HSE06 gives AgF3 in #167 a theoretical band gap Eg of 2.18 eV.

HSE06 predicts that BaCu2SnS4 in #152 has a theoretical band gap Eg of 1.77 eV. As measured, it has a band gap of 1.96 eV (powder, 295 K, diffuse reflectance).

HSE06 predicts that NaLi2AlF6 in #142 has a theoretical band gap Eg of 9.90 eV.

r2SCAN+D4 predicts that 1T-TiSe2 has a theoretical band gap Eg of 0.00 eV. Experimentally, TiSe2 (P-3m1) has a band gap of 0.08 eV (1T, normal state (1x1x1), 300 K, ARPES).

DD-r2SCANH with spin-orbit coupling predicts that CuGaSnSe4 in I-4 has a theoretical band gap Eg of 1.32 eV. In experiments on CuGaSnSe4 (tetragonal), the band gap is 1.42 eV.

HSE06 gives molybdite (MoO3) a theoretical band gap Eg of 3.29 eV. In the lab, it shows a band gap of 3.2 eV (orthorhombic alpha-MoO3).

HSE06 predicts that Tl2ThCl6 in P312 has a theoretical band gap Eg of 4.02 eV.

r2SCAN predicts that NiBe9 in #166 has a theoretical band gap Eg of 0.00 eV.